Computed values

LAK gives K2RbAsF6 (space group Fm-3m) an average volume per atom of 19.8 Å³ per atom.
HSE06 predicts that AlAu₂Li (space group Fm-3m) (on the lattice of ZrAu2Al) has a mean density of states in a window of roughly ±0.2 eV centred on EF of 0.242 states/eV per atom and a mean Fermi speed of 14.08 10⁵ m/s.
r2SCAN predicts that Pt₅W (space group P-62m) has an average volume per atom of 15.3 Å³ per atom.
SevenNet-l3i5 (machine-learned potential) gives ZnZrF₆ (zinc hexafluorozirconate) (space group P-31c) an average volume per atom of 15.0 Å³ per atom.
PBEsol+D3(BJ) predicts that CI₃F (space group Pnma) (remark: doubtful) has an average electron effective mass of 1.31 m0.
SevenNet-l3i5 (machine-learned potential) gives TiZr₂HfN₂ (space group Pm) a polycrystalline shear modulus in the Voigt-Reuss-Hill approximation of 32.31 GPa, a Young's modulus (Voigt–Reuss–Hill average) of 91.31 GPa, a Poisson's ratio (Hill) of 0.413, an aggregate compressional wave velocity VP of 5.245 km/s, a S-wave velocity of the polycrystalline material of 2.017 km/s and a Debye temperature from elastic constants of 274.8 K.
Experiment gives Ne (solid, Fm-3m) at ambient pressure a density of 1444 kg/m³ (solid). HSE06+D3 gives Ne (neon) (space group Im-3m) (at 1.5 GPa) a density ρ of 2.131 g/cm^3.
AM05 predicts that Zn₂Ni₄TiGe (space group P4/mmm) has a mean density of states in a window of roughly ±0.2 eV centred on EF of 0.641 states/eV per atom.
MACE-MPA-0 (machine-learned potential) predicts that Fe₂WNb₃ (space group P4/mmm) has an E_form of -0.02 eV per atom.
PET-OMat-S (machine-learned potential) gives Ni₃VSe₄ (space group P-42m) an E_form of -0.35 eV per atom.
SevenNet-0 (machine-learned potential) predicts that Ba₂C₂I (space group C2/c) (remark: doubtful: it relaxed to a cell whose proportions differ from the given one's by over 8%) has an E_form of -0.84 eV per atom.
r2SCAN+D4 predicts that C₄N₅S₃ (space group P-1) (-1% uniaxial strain along [010]) has a calculated Eg of 0.00 eV.
revTPSS gives CuNa₅N₂ (space group I4/mmm) a mean density of states in a window of roughly ±0.2 eV centred on EF of 0.429 states/eV per atom.
LDA predicts that Zn₂PAs₃ (space group Cmc2₁) (remark: doubtful: the gap is so narrow that the bands may be inverted) has an average electron effective mass of 0.33 m0.
SevenNet-0 (machine-learned potential) predicts that NiTa₃ (space group Pm-3n) has an aggregate compressional wave velocity VP of 4.123 km/s, a S-wave velocity of the polycrystalline material of 1.692 km/s and a Debye temperature from elastic constants of 223.8 K.
Experiment gives C24H56BiI9N4 (P-1) an optical gap of 1.58 eV (absorption onset). DD-RSH-CAM gives C₂₄H₅₆BiI₉N₄ (space group P-1) a calculated Eg of 3.93 eV.